r²SCAN run on Y2Mo3O12 (Pba2) finished: mean atomic volume = 16.6 Å^3/atom [measured: volume = 16.54 Å³/atom (293 K, diffraction)]
r²SCAN run on Zr₃CoAl₃Ge₂ (P6̄2m) finished: worst-axis ρ0λ = 24.2 ×10⁻¹⁶ Ω m², current spin polarization = -28 %
r²SCAN run on Hf₂CuIn (I4/mmm) finished: interband contribution to ε2 at 3 eV = 14, interband contribution to ε2 at 5 eV = 10
r2SCAN+rVV10 run on AgSb₃ (R3̄m) finished: perceptual lightness L* = 93, CIELAB a* = -1, b* value = -1, colour coordinate C* (CIELAB) = 1
r²SCAN run on RuPt₈ (I4/mmm) finished: electric field gradient Vzz at Ru = -1.36 ×10²¹ V/m², asymmetry parameter η of the Ru EFG tensor = 0.00, modulus of the ruthenium nuclear quadrupole coupling e²Qq/h = 15.1 MHz, position of the highest-frequency peak in the ruthenium NQR spectrum = 4.54 MHz
r²SCAN run on CaMg3Pd (Cmmm) finished: unscreened Drude plasma energy = 5.40 eV, unscreened plasma energy (minimum over polarisation directions) = 4.90 eV, lowest-energy plasmon = 9.17 eV, localised surface plasmon Q factor (−ε1/ε2) for 633 nm light = 1.5, solar-weighted absorptance of an optically thick sample = 23 %, visible light transmittance of a 10 nm film = 40 %
r²SCAN run on PdAuGa₄ (I4₁/amd) finished: worst-axis ρ0λ = 10.5 ×10⁻¹⁶ Ω m²
r²SCAN run on PdPt₆Sn (P4/mmm) finished: perceptual lightness L* = 83, CIELAB a* = -1, b* value = 4, colour coordinate C* (CIELAB) = 4
r2SCAN+rVV10 run on Y₆GeBi₂Te₃ (C2/m) finished: formation energy from the elements = -1.40 eV/atom
r²SCAN run on Cs₂BaZn₃F₁₂ (R3̄m) finished: current spin polarization = -100 %
r2SCAN+U run on Li₂Cu₂F₅ (P1̄) finished: formation energy from the elements = -2.25 eV/atom
r²SCAN run on NbMnIrGa (F4̄3m) finished: Mn–Ga nearest-neighbor distance = 2.69 angstrom, Nb–Ir nearest-neighbor distance = 2.69 angstrom, Nb–Mn nearest-neighbor distance = 2.69 angstrom
r2SCAN+rVV10 run on LaTaS₄ (I4₁/amd) finished: Ta–S nearest-neighbor distance = 2.26 angstrom, La–S nearest-neighbor distance = 2.95 angstrom
r2SCAN+rVV10 run on Tl2HgBe2Cl6 (P-1) finished: Be–Cl nearest-neighbor distance = 1.97 angstrom, Tl–Cl nearest-neighbor distance = 3.12 angstrom, Tl–Hg nearest-neighbor distance = 3.33 angstrom
r²SCAN run on MgPd₆Ag₂ (P4₂/mnm) finished: mean atoms-in-molecules (AIM) charge on Mg = 1.62 e, mean atoms-in-molecules (AIM) charge on Pd = -0.25 e, mean atoms-in-molecules (AIM) charge on Ag = -0.05 e
r²SCAN run on Li₄VO₄F (Cc) finished: electron effective mass along b = 7.9 mₑ, conduction-band effective mass along a = 10 mₑ
r²SCAN run on ordered Rh₂ZnIn₀.₅Ga₀.₅ (P4/mmm) finished: 5p orbital population per In atom (occupied states) = 2.3, centroid of the occupied In 5p PDOS (EF = 0) = -3.82 eV, 4s orbital population per Ga atom (occupied states) = 1.2, centroid of the occupied Ga 4s PDOS (EF = 0) = -7.23 eV, 4p orbital population per Ga atom (occupied states) = 2.3, centroid of the occupied Ga 4p PDOS (EF = 0) = -3.86 eV
r2SCAN+rVV10 run on RuC₄O₄F₆ (P1̄) finished: elastic constant C45 = 5.0 GPa, elastic constant C46 = 0.2 GPa, elastic constant C56 = -1.1 GPa
r²SCAN run on MgTi₂FeIr₂Ga₂ (P4̄m2) finished: worst-axis ρ0λ = 24.4 ×10⁻¹⁶ Ω m²
r2SCAN+U shifted to the HSE06 gap run on FeTiMoO₆ (P4₂nm) finished: n∞ = 2.82, high-frequency dielectric constant ε∞ = 7.97, index of refraction at 589 nm = 3.02, birefringence in the long-wavelength limit = 0.216, birefringence (λ = 589 nm) = 0.798, optical absorption edge at 1 μm⁻¹ (direct transitions only) = 1.28 eV
r²SCAN run on RuIrZnGa (F4̄3m) finished: spontaneous magnetization = 0.040 T, spin polarization at EF = -14 %
r2SCAN+U run on SrLa₃Co₂Ti₂O₁₂ (C222) finished: 3d orbital population per Ti atom (occupied states) = 1.9, centroid of the occupied Ti 3d PDOS (EF = 0) = -4.19 eV, 2p orbital population per O atom (occupied states) = 5.0, centroid of the occupied O 2p PDOS (EF = 0) = -3.26 eV
r2SCAN+rVV10 run on Cu(NH₃)Cl (I2₁3) finished: modulus of the nitrogen nuclear quadrupole coupling e²Qq/h = 2.19 MHz, position of the highest-frequency peak in the nitrogen NQR spectrum = 1.64 MHz, electric field gradient Vzz at H = 3.28 ×10²¹ V/m², asymmetry parameter η of the H EFG tensor = 0.07, modulus of the hydrogen nuclear quadrupole coupling e²Qq/h = 0.227 MHz, position of the highest-frequency peak in the hydrogen NQR spectrum = 0.174 MHz
r2SCAN+U+rVV10 run on Cu₂NpI₆ (C2/m) finished: mean atoms-in-molecules (AIM) charge on Cu = 0.39 e, mean atoms-in-molecules (AIM) charge on Np = 1.83 e, mean atoms-in-molecules (AIM) charge on I = -0.44 e
r²SCAN run on ordered Hf₀.₅Ti₀.₅Sb₀.₅As₀.₅ (P6₃mc) (remark: metallic, and in good metals electrons carry most of the heat) finished: B/G ratio = 1.70, longitudinal sound velocity = 4.88 km/s, transverse speed of sound = 2.80 km/s, Debye-averaged speed of sound = 3.11 km/s, Debye temperature (ΘD) = 339 K, κ_min = 0.78 W/(m·K)
r2SCAN+U run on MnPaGe2O8 (I-4m2) finished: site-resolved magnetic moment (Mn) = 3.69 μ_B
r2SCAN+rVV10 run on Rb₂HgNp₃S₈ (R3m) finished: mean atomic volume = 32.4 Å^3/atom
r²SCAN run on NbMoAl₆ (P4/mmm) finished: unscreened Drude plasma energy = 1.70 eV, lowest-energy plasmon = 18.22 eV, solar-weighted absorptance of an optically thick sample = 50 %, visible light transmittance of a 10 nm film = 17 %, average interband contribution to Im(ε) in the 800–2500 nm range = 16
r²SCAN run on HfZr₄Ag (P4/mmm) finished: formation energy from the elements = 0.00 eV/atom
r²SCAN run on Ag₃Au₄Ge (I4/mmm) finished: partial DOS of Ag 4d states at EF per eV and Ag atom = 0.043, partial DOS of Au 5d states at EF per eV and Au atom = 0.085, partial DOS of Ge 4s states at EF per eV and Ge atom = 0.062, partial DOS of Ge 4p states at EF per eV and Ge atom = 0.58
r2SCAN+rVV10 run on La₄AsTeSe₂ (P2/m) finished: perceptual lightness L* = 49, CIELAB a* = -10, b* value = -9, colour coordinate C* (CIELAB) = 13
r2SCAN+U+rVV10 run on Ca5MnBr12 (C2/m) finished: mean Mn spin magnetic moment including the spin polarization it induces = 5 μ_B